In experiments on MgZn2O3 (alloy, P63mc), the band gap is 3.99 eV (film, optical transmission).
Q: What does HSE06@PBE give for MgZn2O3 (P3m1) (-3% uniaxial strain along [1-100], other dimensions held)?
A: The computed band gap is 3.11 eV.

Task: estimate the HSE06@PBE result for In4S2SeTe (#156) (P3m1 order with 25% unlike pairs).
Answer: computed band gap 0.71 eV

Experiment gives unstrained BaTiO3 (Pm-3m) a band gap of 3.41 eV (thermal gap from high-temperature equilibrium conductivity (above 600 C), conductivity minimum vs PO2).
Task: estimate the optB86b-vdW result for cubic BaTiO3 (Pm-3m) (-0.75% biaxial strain in the (001) plane).
Answer: computed band gap 1.74 eV

Q: What does DFT (PBEsol) give for Hf2O6SnSr (#123) (at 6 GPa)?
A: The computed band gap is 3.05 eV.

Task: estimate the AM05 result for N2NbV (#156) (+0.5% biaxial strain in the (0001) plane).
Answer: computed band gap 0.00 eV

In experiments on unstrained Mg2SiO4 (forsterite, Pnma), the band gap is 8.7 eV (300 K, normal-incidence specular reflectance).
Q: What does HSE06@PBE give for gamma-dimagnesium silicate (-2.4% uniaxial strain along [110], other dimensions held)?
A: The computed band gap is 7.08 eV.

Task: estimate the PBE0@PBE result for CaO2Sn (#160) (on the lattice of BaSnO2).
Answer: computed band gap 2.35 eV

Task: estimate the GW (G0W0@PBE) result for CO4Sn (#82).
Answer: computed band gap 4.64 eV